Computed values

the reaction AlH2Cl* → AlH2* + Cl* on Al-terminated Al3Ta(110) | r²SCAN+rVV10//rev-vdW-DF2 (remark: the same calculation in rev-vdW-DF2 missed its lab check; the top lies below the separated reactants or products) | intrinsic activation energy of the surface step, from the adsorbed reactant 0.64 eV | apparent activation barrier, referenced to the gas-phase reactant -1.75 eV
dicobalt hexacarbonyl tert-butylacetylene adsorbed on bare Si(100), with buckled dimers (p(2×2)), associative (non-dissociative) adsorption at 0.42 nm⁻² | r²SCAN+rVV10 (remark: partly dissociated, with a bond stretched by over 18%) | adsorbate net charge from Bader analysis -2.28 e | adsorption-induced vacuum level shift -0.09 eV
reaction SiBr3(g) → SiBr2(g) + Br(g) | PBE0-D3(BJ)//ωB97X-D3(BJ) (remark: not checked against measurements) | 0 K bond dissociation energy 2.36 eV
clean (100)-oriented TiN surface, H2 adsorbed on a full inhibitor layer of bis(dimethylamino)dimethylsilane (bound by SiMe2(NMe2)2 → SiC4H12N* + C2H6N*; 1.1 per nm²), surface cell area 1.78 nm², p = 10 Pa | transition-state theory on optB88-vdW//r²SCAN+rVV10 (remark: r2SCAN+rVV10 missed its lab check on layers' densities and losses) | log10 of the equilibrium fractional coverage by the intact molecule at 250 °C, ignoring reactions -10.7
Zr2Al2O7 with an amorphous structure, reaction Zr-O + H2O → Zr-OH + H-O of one molecule with one Zr-O bond, at a typical 2.06 Å bond making Zr–O–Zr angles of 111° and 121°, target Zr bonded to 8 O, leaving O to 3 Zr | transition-state theory on r²SCAN+rVV10 (remark: not checked against measurements; a learned potential made the glass; other bonds change too; the search is unsure in glasses with a metal; the highest of 2 saddles; includes the molecule's move from another atom, where it may react more easily; rough, as the saddle's unstable mode wasn't resolved; the attacked bond doesn't fully break; a higher saddle may lie on the way; no tunnelling or back reaction) | log₁₀ k (k in s⁻¹, from the reactant complex, 400 °C) 4.3 | log₁₀ k (k in s⁻¹, from the reactant complex, 900 °C) 8.4
4H-SiC(0001) surface with one OH group bonded to each topmost Si, reaction O-H* + MoF6 → O-MoF5* + HF, slab cell with a surface area of 0.98 nm² | r²SCAN+rVV10 (remark: this method missed its lab check on barriers; a higher saddle may lie on the way; on the hexagonally stacked one of this polytype's two terraces) | ETS relative to the separated reactants -0.14 eV
*CHNH2 → *CHNH + *H on t-WSi2(112) (tetragonal phase, Si-terminated) | harmonic transition-state theory on rev-vdW-DF2 (remark: this method missed its lab check on barriers; the surface itself rearranges) | 200 °C forward rate constant, log10(k/s⁻¹) 5.7 | 300 °C forward rate constant, log10(k/s⁻¹) 7.1 | 400 °C forward rate constant, log10(k/s⁻¹) 8.1
monoclinic polymorph of Hf0.5Zr0.5O2 (space group P21/c), lattice-matched to the polar phase's (011) plane under +1% biaxial strain, own minimum-energy orientation, cation disorder from a single Hf16Zr16O64 SQS | r²SCAN+rVV10 (remark: not checked against measurements) | smallest pseudocubic lattice constant 4.989 Å | second-longest pseudocubic lattice parameter 5.241 Å | long-axis lattice parameter of the pseudocubic cell 5.303 Å
rutile SnO2 (P42/mnm), interstitial As, with the pure elements as reservoirs | HSE (remark: a lower state may be missing; the guest may have taken a host atom's site; not checked against measurements) | formation energy ΔEf with the Fermi level at the center of the bandgap 1.43 eV | most stable charge state with the Fermi level at midgap 3 e | defect formation energy of the +3 charge state for EF at the valence band edge -2.87 eV
(-111)-oriented monoclinic HfO2 after surface hydroxylation (2.3 × 10¹⁴ terminal and 2.3 × 10¹⁴ bridging OH groups/cm²), F atom (in F5W; bonded to W; F-W 1.85 Å) of the adsorbed product of the step O-H* + WF6 → O-WF5* + HF, coverage = 0.76/nm2 | PBEsol ΔSCF on r²SCAN+rVV10 geometries (remark: its lab check passed, but had no case like this; the product may have lower forms) | F 1s core ionization energy (relative to the vacuum level of the surface with no adsorbate, calibrated using one experimental peak) 689.88 eV
methylated amorphous SiO2 as a model for SiOCH, with 2.8 Si–CH3 nm⁻² and 1.4 OH nm⁻², (benzene)(1,3-cyclohexadiene)ruthenium adsorbed, slab cell with a surface area of 1.45 nm² | transition-state theory on rev-vdW-DF2//r²SCAN+rVV10 (remark: not checked against measurements; one patch of a glass that a learned potential made; the slab may have a lower form) | kB T² d ln k_des/dT for molecular desorption at 250 °C 0.57 eV | log10(k_des/s⁻¹) for molecular desorption at 150 °C 11.3 | log10(k_des/s⁻¹) for molecular desorption at 250 °C 12.6
initially bare AlN(10-10) surface at HF coverage of 9.7 nm⁻², A = 0.93 nm² per surface cell | r²SCAN+rVV10 (remark: a rebuilt layer, which a real surface needn't reach) | mean Bader charge before the modification, lifted surface Al bonded to 4 F of the added atoms 2.43 e | mean q_Bader(Al) after modification, lifted surface Al bonded to 4 added F atoms 2.62 e
a regular In-O bond near the interface of amorphous Al2O3 on amorphous In3GaZn2O8, 3.3 Å into the amorphous In3GaZn2O8 from interface 2, total charge 0, reaction: among the atoms of In-O + HF, a step that breaks Zn-O and O-H and forms Zn-O, Zn-O and O-H | r²SCAN + transition-state theory with a kT/h prefactor (remark: one path at one site in one model; a more direct path may be much lower; not checked against measurements) | decadic logarithm of the forward rate constant in 1/s, corrected for zero-point energy, at 125 °C 0.3 | decadic logarithm of the forward rate constant in 1/s, corrected for zero-point energy, at 400 °C 5.7 | common logarithm of the zero-point-corrected back-reaction rate in s⁻¹ at 125 °C -4.1 | common logarithm of the zero-point-corrected back-reaction rate in s⁻¹ at 400 °C 3.1
reaction SbF2Br(g) → SbF2(g) + Br(g) | r²SCAN-D4//ωB97X-D3(BJ) (remark: not checked against measurements) | 0 K bond dissociation energy 3.12 eV
gas-phase dissociation As(iPr)Cl2⁺ → As(iPr)Cl⁺ + Cl | ωB97M-V//ωB97X-D3(BJ) (remark: not checked against measurements) | dissociation energy at 0 K 2.18 eV
gaseous PMe2(OSiMe3)⁺, doublet, cation of: dimethyl(trimethylsiloxy)phosphine | ωB97X-D3(BJ) | Hirshfeld partial charge on phosphorus 0.51 e | charge per CH3 ligand (Hirshfeld) 0.16 e | Hirshfeld charge on the trimethylsiloxo ligand 0.18 e | P Hirshfeld spin population 0.64 | Hirshfeld spin population of each methyl group bound to the central atom 0.09 | Hirshfeld spin population on the trimethylsiloxo ligand 0.16
initially bare anatase TiO2(101), after adsorbing 1.7 HF per nm², 1.16 nm² cell | RPBE//r²SCAN+rVV10 | vacuum-level shift ΔE_vac from the unmodified surface, with the slab-interior potential as reference 0.10 eV
CrB-type HfAl (Cmcm) | RPBE//rev-vdW-DF2 | ΔHf -0.40 eV atom⁻¹; vs experimental value: formation enthalpy = -79.79 kJ/mol (direct synthesis calorimetry)
atomic F adsorbed on hydroxylated monoclinic ZrO2(-111), with 2.3 terminal OH, 2.3 bridging OH and 2.3 H2O per nm², adsorbate loading of 0.75 per nm² | r²SCAN+rVV10 (remark: not checked against measurements) | binding energy to the surface (negative if bound) -2.70 eV | adsorption energy relative to ½ F2 -1.84 eV
two-atom system of uncharged Na and Y in free space, lowest-energy electronic solution found, head-on encounter, energy as ECM | scalar-relativistic ωB97M-V (remark: not checked against measurements) | distance of closest approach at 1 eV 2.385 Å | distance of closest approach at 3 eV 1.985 Å | distance of closest approach at 10 eV 1.603 Å | distance of closest approach at 30 eV 1.288 Å | distance of closest approach at 100 eV 0.950 Å | distance of closest approach at 300 eV 0.700 Å
amorphous In-Ga-Zn oxide (In:Ga:Zn = 1:1:4), O atom (bonded to 1 In and 2 Zn; 2.98 Å from the defect) at interstitial H (charge +1; as a hydroxyl; nearest metals Zn at 2.5 Å, Zn at 2.5 Å, Zn at 2.6 Å, Zn at 2.7 Å and Ga at 3.2 Å) | LAK on r²SCAN geometries (remark: such values missed their lab check; a learned potential made the glass) | electric quadrupole coupling constant C_Q of the O-17 nucleus -2.99 MHz
two-atom system of uncharged K and Cd in free space, lowest electronic state found, classical scattering, repulsive part of the potential, vs. center-of-mass energy | scalar-relativistic CCSD(T) (remark: not checked against measurements) | momentum-transport cross section for collisions at 100 eV 4.35 Å² | momentum-transport cross section for collisions at 300 eV 2.56 Å² | momentum-transport cross section for collisions at 1000 eV 1.37 Å² | momentum-transport cross section for collisions at 3000 eV 0.677 Å²
Cl-loss channel forming WO2⁻ in DEA to gaseous WO2Cl | CCSD(T)//ωB97X-D3(BJ) (remark: not checked against measurements; some of this molecule's thresholds have a large triples correction; spin-contaminated) | 0 K thermochemical limit for the reaction 2.69 eV
OH-terminated amorphous Al2O3 (7.2 OH nm⁻²), reaction HexSH → C6H13S* + H* (by S-H scission; HexSH = hexanethiol), slab cell with a surface area of 1.11 nm² | r²SCAN+rVV10 (remark: one patch of a glass that a learned potential made; the slab has a lower form) | length of the new H-O bond in the product 0.98 Å | length of the new S-Al bond in the product 2.24 Å